{"compound": "AgWK2Br6", "space_group": "Fm-3m", "method": "PBEsol", "lattice constant a [Å]": 10.57, "D_calc [g/cc]": 4.778, "⟨dNN⟩ [Å]": 2.801}
{"compound": "B2NP", "space_group": "P3m1", "method": "PBE", "electronic DOS in a window of about ±0.4 eV centered on the Fermi energy [states/eV per atom]": 0.032}
{"compound": "InPd2Ni", "space_group": "F-43m", "method": "PBE+D2", "electronic DOS in a window of about ±0.2 eV centered on the Fermi energy [states/eV per atom]": 0.547, "average electron speed at the Fermi level [10⁵ m/s]": 4.912}
{"compound": "cadmium fluoride", "system": "ultrathin sheet, +0.8% uniaxial strain along a shortest lattice vector", "method": "PBEsol", "calculated electronic band gap [eV]": 3.8}
{"compound": "Ba2CoAlO5", "space_group": "Imma", "method": "PBE+U", "maximum atom-resolved spin moment [μB]": 2.770}
{"compound": "Fe6HfSi6", "space_group": "P6/mmm", "method": "PET-OMat-S (machine-learned potential)", "remark": "not the ground state", "second-order elastic constant C44 [GPa]": 104.3, "VRH Poisson's ratio": 0.290, "longitudinal sound speed in the polycrystalline material [km s⁻¹]": 6.447, "shear sound speed (polycrystalline) [km s⁻¹]": 3.508, "θD from the mean sound velocity [K]": 505.1}
{"compound": "Si8C5Ge3", "space_group": "Cm", "method": "r2SCAN", "lattice constant a [Å]": 22.88, "lattice parameter b [Å]": 3.330, "unit cell dimension c [Å]": 5.953, "D_calc [g/cc]": 3.805, "⟨dNN⟩ [Å]": 1.988, "conventional unit-cell parameter β [degrees]": 104.7}
{"compound": "GeSiC2", "space_group": "I-42d", "method": "PET-MAD-S 1.6 (machine-learned potential)", "VRH shear modulus G [GPa]": 165.0, "Young's modulus E in the Hill approximation [GPa]": 385.2, "second-order elastic constant C11 [GPa]": 341.3, "second-order elastic constant C12 [GPa]": 119.7, "second-order elastic constant C13 [GPa]": 117.7, "second-order elastic constant C33 [GPa]": 343.5}
{"compound": "Hg2SnS3", "space_group": "Immm", "method": "PBE", "electronic DOS in a window of about ±0.2 eV centered on the Fermi energy [states/eV per atom]": 0.262}
{"compound": "CsCl-type rubidium iodide", "space_group": "Pm-3m", "method": "PBEsol", "remark": "without LO-TO splitting", "highest optical phonon frequency at Γ [cm^-1]": 62, "measured": "RbI (Fm-3m): highest zone-centre phonon = 76 cm⁻¹ (film, far-infrared transmission)"}
{"compound": "Sr2CaRu3O9", "space_group": "Cmmm", "method": "LDA", "lattice constant a [Å]": 5.441, "lattice parameter b [Å]": 16.30, "unit cell dimension c [Å]": 3.885, "D_calc [g/cc]": 6.388, "⟨dNN⟩ [Å]": 2.071}
{"compound": "ZrGeH3", "space_group": "Cmcm", "method": "PBE", "volume per atom [Å^3/atom]": 10}